Calculated properties

rSCAN run on CsSrI3 (cesium strontium iodide) (Cm) finished: me* = 0.35 m_e
LDA run on NaCl-type tin monoarsenide finished: V/N = 22.7 Å³/atom
PBEsol run on ZnGeN2 (R3m), on the lattice of ZnSiN2 finished: isotropic shear modulus μ (Hill approximation) = 78.66 GPa, Hill Young's modulus EH = 213.5 GPa, elastic constant C11 = 376.9 GPa, elastic constant C12 = 194.1 GPa, elastic constant C13 = 165.4 GPa, elastic constant C33 = 440.3 GPa
PBE run on A15 Nb3Sb, +1% uniaxial deformation along [110] (remark: doubtful) finished: density of states N(E) averaged over approximately EF ± 0.2 eV = 0.492 states/eV per atom
PBEsol run on Ba3MgNb2O9 (barium magnesium niobium oxide) (P-3m1), -2.4% uniaxial deformation along [0001] finished: me* = 0.69 m_e
PBE run on B1 scandium(III) nitride, under biaxial strain of +3% in the (001) plane, other dimensions fixed (remark: without LO-TO splitting) finished: highest optical phonon frequency at Γ = 286 cm⁻¹; vs lab value: ScN (Fm-3m): highest zone-centre phonon 340.7 cm⁻¹ (film, spectroscopic ellipsometry)
PBE+D3 run on AlGa3O6 (R3), +2% biaxial strain in the (0001) plane, other dimensions held finished: me* = 0.24 m_e
r²SCAN run on TiPtSiGe (Pmc21), +3% biaxial strain in the (001) plane finished: density of states N(E) averaged over approximately EF ± 0.2 eV = 0.506 states/eV per atom, strain energy per atom = 14.24 meV per atom, avg. in-plane stress (+ = tension) = 4.641 GPa
PBE run on AuMnP (P-62m), using the CuMnP cell parameters finished: net magnetization = 0.47 μB/atom
r²SCAN run on ThAu (Cmcm) finished: density of states N(E) averaged over approximately EF ± 0.2 eV = 1.028 states/eV per atom, Fermi-surface average of vF = 3.338 10⁵ m/s
LDA run on Li2GaAlO4 (C2/m), (001)-plane biaxial strain: +3% finished: V/N = 8.5 Å³/atom
LDA run on NbAs2 (I4/mmm) finished: ΔHf = -0.46 eV/atom
LDA run on TiNbMo2N4 (Cm), at 3 GPa finished: density of states N(E) averaged over approximately EF ± 0.2 eV = 0.444 states/eV per atom
PBE run on YSc2In2N5 (R3m), +1.5% uniaxial deformation along [1-100] finished: unit-cell parameter a = 3.351 Å, lattice parameter c = 40.07 Å, density = 6.174 g cm⁻³, mean NN distance = 2.317 Å, shortest Y–X distance (X in the first shell) = 2.373 Å, d_max from Y to its first coordination shell = 2.405 Å
optB88-vdW run on Hf2WTiO8 (Cmm2), -3.6% uniaxial strain along [001] finished: net magnetization = 0.14 μB/atom
MACE-MPA-0 (machine-learned potential) run on YSb5O12 (R-3m) finished: isotropic shear modulus μ (Hill approximation) = 50.68 GPa, Hill Young's modulus EH = 128.9 GPa, elastic constant C11 = 194.7 GPa, elastic constant C12 = 60.33 GPa, elastic constant C13 = 50.98 GPa, elastic constant C33 = 143.2 GPa
r2SCAN+rVV10 run on TiNbAl2 (Fm-3m) finished: density of states N(E) averaged over approximately EF ± 0.2 eV = 0.854 states/eV per atom, Fermi-surface average of vF = 3.673 10⁵ m/s
PBEsol run on Bi (elemental bismuth) (P4/nmm) finished: density of states N(E) averaged over approximately EF ± 0.2 eV = 0.563 states/eV per atom, Fermi-surface average of vF = 13.49 10⁵ m/s
PET-OMAD-S (machine-learned potential) run on NbCoPb (F-43m), (110)-plane biaxial strain: +4.5% (remark: without LO-TO splitting) finished: highest optical phonon frequency at Γ = 229 cm⁻¹
rVV10 run on HfGeTi2O8 (Pmm2) finished: ΔHf = -2.82 eV/atom
PBEsol run on HfRu2IrO8 (Pmmm) finished: density of states N(E) averaged over approximately EF ± 0.4 eV = 0.573 states/eV per atom
r²SCAN run on Fe2VO5 (Cmcm) finished: largest single-site spin moment (m_max) = 4.090 μ_B
r2SCANh run on anatase titanium(IV) oxide (I41/amd) finished: theoretical band-gap energy = 3.34 eV; vs lab value: band gap 3.2 eV (anatase)
PBEsol run on Pb2BiTaO6 (R-3) finished: ΔHf = -1.85 eV/atom
PBEsol run on TaNbC2 (P-6m2) finished: V/N = 11.2 Å³/atom
PBE run on WMo (Cmmm), (001)-plane biaxial strain: -2.4% (remark: without LO-TO splitting) finished: highest optical phonon frequency at Γ = 243 cm⁻¹
r²SCAN run on ZnTe (zinc telluride), -4.5% uniaxial deformation along [110] finished: static εr = 10.3; vs lab value: unstrained ZnTe (zincblende, F-43m): static permittivity 10.4
LDA run on LaB6 (Pm-3m), at 2.5 GPa finished: theoretical band-gap energy = 0.00 eV
PBE run on CaCO3 (Ama2), +1% biaxial strain in the (001) plane (remark: doubtful) finished: me* = 1.86 m_e
GFN1-xTB (tight binding) run on ZrTi3Se8 (Cmmm) (remark: doubtful: it relaxed to a cell whose proportions differ from the given one's by over 8%) finished: theoretical band-gap energy = 0.00 eV
r²SCAN run on LiLaZn4Ge4 (P4mm), using the LiLaAu4Ge4 cell parameters finished: density of states N(E) averaged over approximately EF ± 0.2 eV = 0.187 states/eV per atom
AM05 run on Al3As2Sb (I-4m2) finished: V/N = 25.0 Å³/atom